{"formula": "rhombohedral I6 Na2 Pt1", "sg": "#148", "xc": "PET-OMat-S+D3(BJ) (machine-learned potential)", "remark": "without LO-TO splitting", "highest zone-center phonon frequency [cm⁻¹]": 174}
{"formula": "monoclinic Ba1 Pb4 Sr1 Te6", "sg": "#12", "case": "-3.6% uniaxial strain along [010], other dimensions held", "xc": "PBEsol", "remark": "without LO-TO splitting", "highest zone-center phonon frequency [cm⁻¹]": 145}
{"formula": "tetragonal Br5 I1 Tl2 Zr1", "sg": "#107", "xc": "HSE06", "remark": "without LO-TO splitting", "highest zone-center phonon frequency [cm⁻¹]": 225}
{"formula": "orthorhombic Cd2 Mg1 Se2 Te1", "sg": "#71", "xc": "PBEsol", "remark": "without LO-TO splitting", "highest zone-center phonon frequency [cm⁻¹]": 218}
{"formula": "monoclinic Se2 Te1", "sg": "#12", "case": "-1% uniaxial strain along [001]", "xc": "rVV10", "remark": "without LO-TO splitting", "highest zone-center phonon frequency [cm⁻¹]": 179}
{"formula": "Sr2CaO3", "sg": "P-3m1", "xc": "r2SCAN", "remark": "without LO-TO splitting", "highest zone-center phonon frequency [cm⁻¹]": 478}
{"formula": "rhombohedral Cd5 S1 Se5 Zn1", "sg": "#146", "case": "+0.5% biaxial strain in the (0001) plane", "xc": "HSE06", "remark": "without LO-TO splitting", "highest zone-center phonon frequency [cm⁻¹]": 266}
{"formula": "tetragonal Al1 Hf1 In1 Zr1", "sg": "#99", "xc": "HSEsol", "remark": "without LO-TO splitting", "highest zone-center phonon frequency [cm⁻¹]": 306}
{"formula": "monoclinic Bi2 F1 Lu1 O4", "sg": "#12", "xc": "PBEsol", "remark": "without LO-TO splitting", "highest zone-center phonon frequency [cm⁻¹]": 526}
{"formula": "chalcopyrite AgGaSe2", "sg": "I-42d", "xc": "HSE06", "remark": "without LO-TO splitting", "highest zone-center phonon frequency [cm⁻¹]": 241, "measured": "highest zone-centre phonon = 254.8 cm⁻¹ (Raman scattering)"}
{"formula": "tetragonal As1 B2 N1", "sg": "#115", "case": "+1.6% uniaxial strain along [001]", "xc": "r2SCAN", "remark": "without LO-TO splitting", "highest zone-center phonon frequency [cm⁻¹]": 856}
{"formula": "orthorhombic Cs2 Pt1 S2", "sg": "#71", "xc": "r2SCAN", "remark": "without LO-TO splitting", "highest zone-center phonon frequency [cm⁻¹]": 343}
{"formula": "orthorhombic Co4 Hf1 Si4 Ta1", "sg": "#65", "xc": "PBEsol", "remark": "without LO-TO splitting", "highest zone-center phonon frequency [cm⁻¹]": 560}
{"formula": "Ni2CuZn", "sg": "C2/m", "xc": "r2SCAN", "remark": "without LO-TO splitting", "highest zone-center phonon frequency [cm⁻¹]": 281}
{"formula": "tetragonal Br2 Cl4 Fr2 K1 Sc1", "sg": "#139", "xc": "r2SCAN", "remark": "without LO-TO splitting", "highest zone-center phonon frequency [cm⁻¹]": 300}
{"formula": "monoclinic Cd4 Ge1 O8 Sn1", "sg": "#12", "xc": "HSE12", "remark": "without LO-TO splitting", "highest zone-center phonon frequency [cm⁻¹]": 662}
{"formula": "tetragonal Cd1 Mg1 S1 Se1", "sg": "#109", "xc": "PBEsol", "remark": "without LO-TO splitting", "highest zone-center phonon frequency [cm⁻¹]": 266}
{"formula": "tetragonal Gd1 Ge2 Mg1 Pt1", "sg": "#119", "xc": "r2SCAN", "remark": "without LO-TO splitting", "highest zone-center phonon frequency [cm⁻¹]": 313}
{"formula": "rhombohedral Cl6 Ge1 K2 Mg1", "sg": "#148", "xc": "HSE06", "remark": "without LO-TO splitting", "highest zone-center phonon frequency [cm⁻¹]": 270}
{"formula": "trigonal C4 Cr1 Hf1 Si2", "sg": "#156", "case": "on the lattice of HfTaSi2C4", "xc": "PBEsol", "remark": "without LO-TO splitting", "highest zone-center phonon frequency [cm⁻¹]": 713}
{"formula": "rhombohedral SrTiF6 (strontium hexafluorotitanate)", "sg": "#166", "xc": "PBEsol", "remark": "without LO-TO splitting", "highest zone-center phonon frequency [cm⁻¹]": 619}
{"formula": "In5AlAs2Sb4", "sg": "P3m1", "case": "-1% biaxial strain in the (0001) plane", "xc": "r2SCAN", "remark": "without LO-TO splitting", "highest zone-center phonon frequency [cm⁻¹]": 344}
{"formula": "tetragonal Ag1 Nb2 Ru1", "sg": "#123", "xc": "r2SCAN", "remark": "without LO-TO splitting", "highest zone-center phonon frequency [cm⁻¹]": 247}
{"formula": "CuIn3Sb2S2", "sg": "P-4m2", "xc": "PBEsol", "remark": "without LO-TO splitting", "highest zone-center phonon frequency [cm⁻¹]": 263}